DFT results

Crystal, Space group, System, Functional, Result, experimental value
tetragonal N3 Rb1, "P4/mmm, #123", -, PET-MAD-S 1.6+D3(BJ) (machine-learned potential), mean atomic volume 19 Å³ per atom, -
HfTiNbN3, I4mm, -, MACE-MPA-0 (machine-learned potential), formation enthalpy -1.5 eV per atom, -
alpha-Ti, -, -, SCAN, mean atomic volume 17 Å³ per atom, volume = 17.64 Å³/atom (diffraction)
TaWMoP3, P3m1, -, DFT-PBEsol, elastic stiffness coefficient c33 488.0 GPa; elastic stiffness coefficient c44 200.3 GPa; isotropically averaged Drude plasma energy 4.575 eV; basal-plane Drude plasma energy ħω_p 4.224 eV; free-carrier plasma energy in the c direction 5.208 eV; directionally averaged resistivity–mean free path product 12.70 10⁻¹⁶ Ω m², -
trigonal N2 S1 Zr2, "P-3m1, #164", -1.5% equibiaxial strain in (0001), HSE06@PBE, computed band-gap energy 1.6 eV, "N2 S1 Zr2 (P63/mmc): optical gap = 2.9 eV (film, nanostructure, 99 nm, ellipsometry)"
Na2HgO2, I4/mmm, -, DFT (LDA), mean atomic volume 14 Å³ per atom, volume = 15.49 Å³/atom (diffraction)
zinc-blende SnGe, -, +0.8% equibiaxial strain in (001), DFT-PBEsol, DOS near EF (about ±0.2 eV) 0.050 states/eV per atom; Hill-averaged shear modulus GH 30.34 GPa; Young's modulus (Voigt–Reuss–Hill average) 75.98 GPa; total energy per atom referenced to zero strain 0.791 meV per atom; half-trace of the in-plane stress tensor (compression negative) 0.565 GPa; Voigt-Reuss-Hill Poisson ratio ν_VRH 0.252, -
tetragonal Al1 Ga1 Sb2, "P-4m2, #115", +2.25% equibiaxial strain in (001), DFT (LDA), total energy per atom referenced to zero strain 7.669 meV per atom; half-trace of the in-plane stress tensor (compression negative) 1.888 GPa, -